First-principles data

DFT (PBE) run on Mg3ScAg4 (P4/mmm), P4/mmm order with 33% unlike pairs finished: average volume per atom = 19.0 Å^3/atom
optB88-vdW run on gamma-P3N5 (Imm2), -2.4% uniaxial strain along [001] finished: average volume per atom = 9.3 Å^3/atom [measured: unstrained P3N5 (Imm2): volume 9.25 Å³/atom (diffraction)]
r2SCAN meta-GGA run on InAlO3 (Pm-3m), 4 GPa finished: average volume per atom = 9.7 Å^3/atom
r2SCAN meta-GGA run on Na3F2Cl (C2/m) finished: average volume per atom = 15.5 Å^3/atom
DFT (PBEsol) run on Ga3AlSb4 (Amm2), at 1.5 GPa finished: average volume per atom = 28.0 Å^3/atom
rigid-ion Morse (force field) run on ordered Ge0.5Si0.5O2 (P21/c), uniaxial strain ∥ [001]: +2.25% finished: average volume per atom = 9.0 Å^3/atom
PBE+D3(BJ) run on CdCl2-type NiCl2, under biaxial strain of -3% in the (0001) plane finished: average volume per atom = 18.8 Å^3/atom [measured: unstrained NiCl2 (R-3m): volume 20.31 Å³/atom (diffraction)]
r2SCAN meta-GGA run on CoNiGe2 (Pmc21), under biaxial strain of -2% in the (100) plane finished: average volume per atom = 12.8 Å^3/atom
PET-OMAD-S (machine-learned potential) run on CdSnSiGeO7 (P1), uniaxial strain ∥ [010]: +1.2% finished: average volume per atom = 12.5 Å^3/atom
PET-OMat-S (machine-learned potential) run on orthorhombic NaTaO3 (Pnma), uniaxial strain ∥ [001]: +2% finished: average volume per atom = 12.3 Å^3/atom [measured: unstrained NaTaO3 (Pnma): volume 12.54 Å³/atom (diffraction)]
SevenNet-l3i5 (machine-learned potential) run on Ta2S5 (Cmmm) finished: average volume per atom = 25.1 Å^3/atom
PBEsol+D3(BJ) run on ordered In0.5Ga0.5N (P3m1), uniaxial strain ∥ [11-20]: -1% finished: average volume per atom = 13.3 Å^3/atom